| Crystal | Symmetry | Case | Method | Remark | Result | lab value |
|---|---|---|---|---|---|---|
| PdPtGeSi | Pm | at a pressure of 7.5 GPa | PBEsol | - | volume 14.8 Å³ per atom | - |
| AlN | F-43m | - | HSE06 | - | theoretical smallest direct gap 5.387 eV | AlN (F-43m): smallest direct gap = 5.93 eV (film, spectroscopic ellipsometry) |
| AlGaNSb | Pmm2 | - | PBE | - | volume 19.2 Å³ per atom | - |
| silver antimony disulfide | R-3m | - | PBE | - | volume 21.5 Å³ per atom | AgSbS2 (C2/c): volume = 23.17 Å³/atom (diffraction) |
| zinc-blende gallium mononitride | F-43m | biaxially strained by +3% in the (001) plane | PBE | doubtful | mean electronic relative permittivity 6.434 | unstrained GaN (zinc blende, F-43m): electronic permittivity = 5.35 (single crystal, 300 K) |
| wurtzite indium monoantimonide | P63mc | biaxially strained by +1% in the (11-20) plane | PBE | - | strain normal to the (11-20) plane -0.688 % | - |
| FeCoPt3Ni3 | P-4m2 | - | revPBE | - | density of states within about 0.2 eV of the Fermi level 1.245 states/eV per atom; spin polarisation near the Fermi level -74.45 %; largest spin moment on one atom 3.204 μB | - |
| SnSi3Ge4 | P-4m2 | - | r2SCAN | - | density 4.455 g/cm³; mean distance to the nearest neighbour 2.441 Å | - |
| TiZrHf2N4 | P2/m | - | LAK | - | density of states within about 0.2 eV of the Fermi level 0.383 states/eV per atom | - |
| Tl3ClBr2 | P-6m2 | - | MACE-MPA-0 (machine-learned potential) | - | bulk modulus 20 GPa | - |
| Na4SiCS6 | C2 | - | optB88-vdW | doubtful: it includes the strain energy of another functional's geometry | formation energy -0.87 eV per atom | - |
| Al2ScLaO6 | R32 | - | WC | - | theoretical band gap 3.73 eV | - |